orthorhombic Co2Y5Te2 in #63 | r²SCAN | maximum local magnetic moment: 1.44 μB | magnetization: 0.01 T | magnitude of the spin polarization at the Fermi level: 5 % | energy gain of the FM state over the most stable alternative spin configuration: 4 meV per magnetic atom
triclinic MnBi8Sb3S16Br4 in #2 | r2SCAN+rVV10 (remark: the magnetic order is undecided) | maximum local magnetic moment: 4.23 μB | magnetization: 0.06 T | magnitude of the spin polarization at the Fermi level: 53 % | energy gain of the FM state over the most stable alternative spin configuration: 0.0 meV per magnetic atom
triclinic NbBi7Si8O28 in #1 | HSEsol | maximum local magnetic moment: 0.91 μB | magnetization: 0.04 T
hexagonal ZnGdSi in #187 | r2SCAN+rVV10 | maximum local magnetic moment: 7.17 μB | magnetization: 1.45 T | magnitude of the spin polarization at the Fermi level: 17 % | energy gain of the FM state over the most stable alternative spin configuration: 5 meV per magnetic atom
monoclinic UCrSe4 in #11 | r2SCAN+rVV10 | maximum local magnetic moment: 2.89 μB | magnetization: 0.00 T | magnitude of the spin polarization at the Fermi level: 0.00 % | energy gain of the FM state over the most stable alternative spin configuration: -5 meV per magnetic atom
orthorhombic CuCaBa4Si8B4O28 in #42 | PBE0 (remark: the magnetic order is undecided) | maximum local magnetic moment: 0.78 μB | magnetization: 0.02 T
monoclinic CuZr in #8 | r2SCAN+rVV10 (remark: the magnetic order is undecided) | maximum local magnetic moment: 0.04 μB | magnetization: 0.02 T | magnitude of the spin polarization at the Fermi level: 9 %
triclinic OsTi3Zr12Pb16O48 in #1 | r²SCAN (remark: the magnetic order is undecided) | maximum local magnetic moment: 0.92 μB | magnetization: 0.02 T | energy gain of the FM state over the most stable alternative spin configuration: 0.0 meV per magnetic atom
triclinic Ta2NiO6 in #2 | r2SCAN+U (remark: the magnetic order is undecided) | maximum local magnetic moment: 1.70 μB | magnetization: 0.21 T | energy gain of the FM state over the most stable alternative spin configuration: 0.0 meV per magnetic atom; vs experiment: Ta2NiO6 (P42/mnm): ordered moment 1.6 μB (for Ni, 1.5 K, neutron powder diffraction)
triclinic Hf7CrSrO16 in #1 | PBE0 (remark: the magnetic order is undecided) | maximum local magnetic moment: 3.05 μB | magnetization: 0.15 T | energy gain of the FM state over the most stable alternative spin configuration: 0.0 meV per magnetic atom
tetragonal Ni12SiAs3 in #123 | r²SCAN (remark: the magnetic order is undecided) | maximum local magnetic moment: 0.20 μB | magnetization: 0.06 T | magnitude of the spin polarization at the Fermi level: 17 % | energy gain of the FM state over the most stable alternative spin configuration: 0.0 meV per magnetic atom
orthorhombic GaCo2YC in #63 | r²SCAN | maximum local magnetic moment: 0.61 μB | magnetization: 0.00 T | magnitude of the spin polarization at the Fermi level: 0.00 % | energy gain of the FM state over the most stable alternative spin configuration: -6 meV per magnetic atom
tetragonal BiGa2La5 in #140 | r2SCAN+rVV10 | maximum local magnetic moment: 0.08 μB | magnetization: 0.04 T | magnitude of the spin polarization at the Fermi level: 24 % | energy gain of the FM state over the most stable alternative spin configuration: 10 meV per magnetic atom
monoclinic MoHf7Zn16O32 in #12 | r2SCANh (remark: the magnetic order is undecided) | maximum local magnetic moment: 1.13 μB | magnetization: 0.03 T
monoclinic CrCuP2S6 in #15 | r2SCAN+rVV10 (remark: the magnetic order is undecided) | maximum local magnetic moment: 2.80 μB | magnetization: 0.00 T | energy gain of the FM state over the most stable alternative spin configuration: -1 meV per magnetic atom
Dy3CrO6 in R-3 | r²SCAN (remark: 4f moments left out; the magnetic order is undecided) | maximum local magnetic moment: 2.49 μB | magnetization: 0.00 T | energy gain of the FM state over the most stable alternative spin configuration: 0.0 meV per magnetic atom
MnCo10B3 in Fm-3m | r²SCAN | maximum local magnetic moment: 3.41 μB | magnetization: 1.46 T | magnitude of the spin polarization at the Fermi level: 49 % | energy gain of the FM state over the most stable alternative spin configuration: 17 meV per magnetic atom
cubic VMg6O8 in #225 | r2SCANh | maximum local magnetic moment: 0.78 μB | magnetization: 0.00 T | energy gain of the FM state over the most stable alternative spin configuration: -1 meV per magnetic atom
tetragonal AlGaFe in #107 | r²SCAN | maximum local magnetic moment: 1.36 μB | magnetization: 0.00 T | magnitude of the spin polarization at the Fermi level: 0.00 % | energy gain of the FM state over the most stable alternative spin configuration: -140 meV per magnetic atom
YTi2O5 in Pmn21 | r2SCAN+U | maximum local magnetic moment: 0.59 μB | magnetization: 0.00 T
triclinic VCu7Lu24O48 in #1 | r2SCAN+U (remark: the magnetic order is undecided) | maximum local magnetic moment: 0.72 μB | magnetization: 0.02 T | energy gain of the FM state over the most stable alternative spin configuration: 0.0 meV per magnetic atom
monoclinic Fe2Ba3O6 in #14 | r²SCAN | maximum local magnetic moment: 3.46 μB | magnetization: 0.00 T | energy gain of the FM state over the most stable alternative spin configuration: -192 meV per magnetic atom
orthorhombic RhOs2CeB2 in #65 | r²SCAN (remark: the magnetic order is undecided) | maximum local magnetic moment: 0.46 μB | magnetization: 0.06 T | magnitude of the spin polarization at the Fermi level: 50 % | energy gain of the FM state over the most stable alternative spin configuration: 6 meV per magnetic atom
monoclinic Ru2ULa2 in #15 | r²SCAN | maximum local magnetic moment: 0.95 μB | magnetization: 0.00 T | magnitude of the spin polarization at the Fermi level: 0.00 % | energy gain of the FM state over the most stable alternative spin configuration: -10 meV per magnetic atom